When trizinc diantimonide (Pn-3m) is calculated with r²SCAN+rVV10 (remark: doubtful), the density of states within about 0.2 eV of the Fermi level is 0.238 states/eV per atom.

When γ-CuBr (F-43m) is calculated with PET-OMat-S (machine-learned potential) (remark: without LO-TO splitting), the top optical phonon is 123 cm-1. In the lab, it shows a highest zone-centre phonon of 138 cm⁻¹ (single crystal, 80 K, Raman).

We ran DFT-PBEsol on ordered In<sub>0.5</sub>Al<sub>0.5</sub>Bi (F-43m) and found that its calculated band gap is 0.0 eV.

When the yttrium indium gallium nitride YInGa<sub>2</sub>N<sub>4</sub> (Pmmm) (pressurized to 15 GPa) is calculated with vdW-DF, the volume is 12 Å³/atom.

We ran rev-vdW-DF2 on ScB<sub>2</sub>N<sub>3</sub> (P6<sub>3</sub>/mcm) and found that its lowest optical phonon at the zone centre (negative if imaginary) is -187.9 cm⁻¹.

When intermetallic Ti<sub>3</sub>Ta<sub>2</sub>Cu<sub>5</sub> (P3m1) is calculated with PET-OMat-S (machine-learned potential) (remark: without LO-TO splitting), the top optical phonon is 250 cm-1.

When WMoS<sub>2</sub>Se<sub>2</sub> (Cm) (shear strain of +2.4% between the [010] and [001] directions) is calculated with PBE+D3(BJ), the energy relative to the unstrained cell is 2.835 meV/atom and the shear stress is 2.053 GPa.

We ran DFT-PBE on CsKPtCl<sub>3</sub>Br<sub>3</sub> (R3m) and found that its energy of formation is -1.2 eV/atom.

When magnesium chloride (Pnnm) is calculated with DFT-PBEsol, the volume is 21 Å³/atom. In the lab, MgCl2 (P-3m1) shows a volume of 22.68 Å³/atom (diffraction).

We ran DFT-PBEsol on Ba2ZrTiO6 (Pmm2) (-1.6% uniaxial strain along [100]) and found that its energy relative to the unstrained cell is 3.191 meV/atom and its uniaxial stress, positive in tension is -4.473 GPa.

When intermetallic FePtPd<sub>2</sub>Ni<sub>4</sub> (P4mm) is calculated with EAM (force field), the shear modulus (Hill average) is 56.88 GPa, the Young's modulus (Hill average) is 153.9 GPa, the elastic constant C11 is 226.1 GPa, the elastic constant C12 is 140.4 GPa, the elastic constant C13 is 158.3 GPa and the elastic constant C33 is 198.5 GPa.

We ran SevenNet-l3i5 (machine-learned potential) on ordered InAs<sub>0.5</sub>Sb<sub>0.5</sub> (P3m1) and found that its lowest optical phonon at the zone centre (negative if imaginary) is 38.20 cm⁻¹.

We ran DFT (LDA) on PbHgS2 (P3m1) and found that its calculated smallest direct gap is 0.801 eV.

When rock-salt MgS (Fm-3m) (-2% biaxial strain in the (001) plane) is calculated with DFT-PBEsol, the static permittivity is 14. When unstrained MgS (rock salt, Fm-3m) is measured, the static permittivity is 11.

We ran DFT-PBEsol on Cu2MnSnSe4 (I-42m) (on the lattice of Cu2MnSnS4) and found that its density of states within about 0.2 eV of the Fermi level is 0.205 states/eV per atom, its spin polarisation near the Fermi level is 11.04 % and its largest spin moment on one atom is 4.372 μB.

We ran PET-MAD-S 1.6 (machine-learned potential) on luzonite-type Ga<sub>0.75</sub>In<sub>0.25</sub>N and found that its volume is 12 Å³/atom.

When A15 V<sub>3</sub>Pt (Pm-3n) (+1% [001] uniaxial strain) is calculated with PET-OMat-S (machine-learned potential), the energy relative to the unstrained cell is 1.304 meV/atom and the uniaxial stress, positive in tension is 3.000 GPa.

We ran LAK on In2Al3P4As (R3m) (on the lattice of Ga2Al3P4As) and found that its calculated band gap is 1.8 eV.

We ran DFT-PBE on intermetallic IrAgCuAl<sub>9</sub> (P4mm) and found that its volume is 16 Å³/atom.

When intermetallic Au<sub>2</sub>Cu<sub>2</sub>InSn (I4mm) (shear strain of +1.12% between the [110] and [001] directions) is calculated with DFT-r2SCAN, the mean distance to the nearest neighbour is 2.689 Å, the shortest distance from Sn to its first shell of neighbours is 2.760 Å and the longest distance from Sn to its first shell of neighbours is 2.964 Å.

When WTeO6 (P4/mmm) is calculated with r²SCAN+rVV10 (remark: doubtful), the density of states within about 0.2 eV of the Fermi level is 0.066 states/eV per atom.

We ran r²SCAN+rVV10 on BiSbS3 (R3m) and found that its volume is 25 Å³/atom.

When intermetallic TiNiCu (I4mm) (+2% strain along the [110] axis, no transverse cell relaxation) is calculated with vdW-DF2, the density of states within about 0.2 eV of the Fermi level is 0.543 states/eV per atom, the mean Fermi velocity is 3.279 10⁵ m/s, the energy relative to the unstrained cell is 4.500 meV/atom and the uniaxial stress, positive in tension is 5.100 GPa.

We ran DFT-PBE on InGaNSb (Pmm2) and found that its volume is 22 Å³/atom.

We ran DFT-r2SCAN on ordered Cd<sub>0.5</sub>Zn<sub>0.5</sub>Se (I-42d) and found that its calculated band gap is 1.4 eV. Experiment gives Cd0.5Zn0.5Se (alloy, F-43m) a band gap of 2.1 eV (experimental value quoted from Adachi's 2009 compilation).

When silicon diselenide (Ibam) (constrained to the SiS<sub>2</sub> lattice) is calculated with rev-vdW-DF2, the mean electron mass is 0.46 m_e.

We ran DFT-PBEsol on In<sub>3</sub>BP<sub>4</sub> (P-43m) and found that its shear modulus (Hill average) is 40.82 GPa, its Young's modulus (Hill average) is 105.0 GPa, its elastic constant C11 is 118.7 GPa, its elastic constant C12 is 63.80 GPa and its elastic constant C44 is 53.27 GPa.

When B<sub>4</sub>N<sub>3</sub>P (Imm2) is calculated with PBE+D4, the mean electron mass is 0.32 m_e.

When TiSn<sub>3</sub>S<sub>4</sub>Se<sub>4</sub> (P3m1) (+2% [0001] uniaxial strain) is calculated with PET-OMAD-S+D3(BJ) (machine-learned potential), the volume is 22 Å³/atom.

We ran DFT-r2SCAN on ordered Si<sub>0.5</sub>Ge<sub>0.5</sub> (P-6m2) (-0.5% biaxial strain parallel to (10-10)) and found that its volume is 21 Å³/atom.

We ran DFT-PBE on In3ScAl2N6 (P31m) (-0.8% uniaxial strain along [11-20]) and found that its hole mass (harmonic mean over directions) is 0.531 m_e, its energy relative to the unstrained cell is 0.493 meV/atom and its uniaxial stress, positive in tension is -1.381 GPa.

When the cadmium zinc tin oxide CdZnSnO<sub>4</sub> (Pmc2<sub>1</sub>) (pressurized to 4 GPa) is calculated with DFT-PBE, the volume is 12 Å³/atom.